First-principles data

Formula & Symmetry & System & expt. & Functional & Atomic volume [Å3/atom] \\
\hline
hexagonal LaZrB₄ & P6/mmm & - & - & r2SCAN & 12 \\
orthorhombic Ba₄AsBr₂Cl₃ & Imm2 & - & - & PET-OMat-S (machine-learned potential) & 40 \\
tetragonal Nb₃Al & P4/mmm & - & - & TM & 17 \\
CdI2-type SiS2 & P-3m1 & -1.5% biaxial strain in the (0001) plane & unstrained SiS2 (I-42d): volume 21.34 Å³/atom (diffraction) & r2SCAN+D3(BJ) & 18 \\
monoclinic Zn₂Sn₂AsBi₃ & C2 & - & - & r2SCAN+D3(BJ)+SOC & 32 \\
cubic La₄O & Pm-3m & - & - & HSE06 & 28 \\
Pb3SnS4 & R-3m & -1.2% biaxial strain in the (0001) plane & - & SevenNet-0 (machine-learned potential) & 26 \\
zinc-blende AlN & - & -1.5% axial strain in the [111] direction & unstrained AlN (P63mc): volume 10.43 Å³/atom (diffraction) & PBEsol & 10 \\
orthorhombic HfZr₄ & Immm & - & - & HSE06 & 23 \\
orthorhombic B₄P₂AsSb & Pmm2 & under 15 GPa & - & PBEsol & 12 \\
Na2SrSnS4 & I-42m & - & Na2SrSnS4 (R3c): volume 24.32 Å³/atom (296 K, diffraction) & PBEsol+D3 & 22 \\
InNbO4 & F-43m & - & InNbO4 (P2/c): volume 11.96 Å³/atom (diffraction) & BEEF-vdW & 30 \\